According to GGA-PBE, O5SnW [I4mm, tetragonal] has a mean atomic volume of 19.0 A^3/atom.
At the PBE+U level, CrHgNa4O5 [Cmcm, orthorhombic] shows a net magnetization of 0.18 μB/atom.
At the GGA-PBE level, Al10MoW [P312, trigonal] (at 8 gigapascals) shows a change in cell volume of -5.599 %.
At the PET-MAD-S 1.6 (machine-learned potential) level, BIn2Sb3 [Imm2, orthorhombic] (-2.4% strain applied along the [001] axis) shows an energy relative to the unstrained structure of 2.851 meV atom⁻¹ and a uniaxial stress (+ tensile, − compressive) of -1.356 GPa.
According to TPSS, LaBiFe2O6 [R3] has an electron effective mass of 2.07 m₀.
According to SevenNet-0 (machine-learned potential), Cd3Se5Zn2 [R3m, rhombohedral] (under biaxial strain of +1% in the (11-20) plane) has a mean atomic volume of 27.6 A^3/atom.
At the r2SCAN+rVV10 level, S [C2/m, monoclinic] shows a mean density of states in a window of roughly ±0.2 eV centred on E_F of 0.354 states/eV per atom and a mean Fermi velocity ⟨v_F⟩ of 4.990 10⁵ m/s.
At the revPBE level, rocksalt HfN (at 5 gigapascals) shows a calculated band-gap energy of 0.00 eV. Experimentally, HfN (Fm-3m) at ambient pressure has a band gap of 0 eV (a metal, no gap).
According to SevenNet-l3i5 (machine-learned potential), RhPtCu6 [P-6m2] (-1% biaxial strain in the (10-10) plane) has a mean atomic volume of 12.6 A^3/atom.
According to PET-OMat-S (machine-learned potential), hexagonal InN has an elastic stiffness coefficient c44 of 51.27 GPa, a Hill-averaged Poisson ratio of 0.298, an estimated Vickers hardness (empirical correlation) of 8.402 GPa, a longitudinal wave velocity of the polycrystalline aggregate of 5.391 km s⁻¹, a polycrystalline shear wave velocity of 2.893 km s⁻¹ and a Debye temperature from elastic wave velocities of 381.0 K. Experiment gives it a nanoindentation hardness of 8.8 GPa (295 K, nanoindentation on the basal faces) and a Debye temperature of 660 K (wurtzite, calorimetric, calorimetry). Experiment gives InN (P63mc) a C44 of 55 GPa (film, grazing-incidence inelastic x-ray scattering).
At the revPBE+D3 level, AlAsGaN [Pmm2, orthorhombic] shows a mean density of states in a window of roughly ±0.2 eV centred on E_F of 0.158 states/eV per atom and a mean Fermi velocity ⟨v_F⟩ of 4.709 10⁵ m/s.
According to Stillinger-Weber (force field), Cd2SSe [P-4m2, tetragonal] (under biaxial strain of +1.5% in the (001) plane) has a mean atomic volume of 26.7 A^3/atom.
According to rSCAN, HfSi6Ta2 [C222, orthorhombic] (remark: doubtful: it includes the strain energy of another functional's geometry) has an enthalpy of formation of -0.46 eV per atom.
According to PBE0@PBE, a two-dimensional crystal of SSb4Se5 (uniaxial strain of +1.6% in the sheet plane, transverse to the shortest primitive vector) has an electron affinity of 4.20 eV.
At the GGA-PBEsol level, Hf2CN [R-3m] (+1% biaxial strain in the (0001) plane) shows a lattice strain Δd/d_0 of the (0001) planes of -0.606 %.
According to rev-vdW-DF2, GeSb2Se4 [R3m] has a total energy with respect to the I-4m2 structure of -90.84 meV atom⁻¹.